Q: What does DFT-r2SCAN give for Co3FeO8Si2 [Imma]?
A: The calculated gap between filled and empty bands at the mesh's k-points, which can be wider than the band gap (0 if under 0.1 eV) is 0.47 eV.

Q: What does DFT-r2SCAN give for La3NbO7 [Cmcm] (uniaxially strained by +1.2% along [100])?
A: The hole mass (harmonic mean over directions) is 2.040 m_e, the energy relative to the unstrained cell is 1.131 meV/atom and the uniaxial stress, positive in tension is 2.143 GPa.

Q: What does rigid-ion Morse (force field) give for ordered Ca0.5Sr0.5ZrO3 [P4/mmm]?
A: The volume is 14.2 Å³ per atom.

Q: What does AM05 give for NiPdSi [P-62m] ((11-20) plane strained biaxially by +2%)?
A: The density of states within about 0.2 eV of the Fermi level is 0.257 states/eV per atom.

Q: What does rev-vdW-DF2 give for ordered MoSe0.75Te1.25 [Pm] (remark: doubtful)?
A: The hole mass (harmonic mean over directions) is 1.446 m_e.

Q: What does MACE-MPA-0+D3(BJ) (machine-learned potential) give for ordered Sn0.5Ge0.5O2 [Pmn2_1] (uniaxially strained by +0.5% along [100])?
A: The volume is 11.0 Å³ per atom.

Q: What does AM05 give for O3SrTi [R3m]?
A: The calculated smallest direct gap is 2.348 eV.
Experimentally, O3SrTi (Pm-3m) has a smallest direct gap of 3.85 eV (spectroscopic ellipsometry at room temperature).

Task: estimate the SCAN result for Pt [Fm-3m].
Answer: bulk modulus 295 GPa
When it is measured, the bulk modulus is 278.3 GPa (fcc).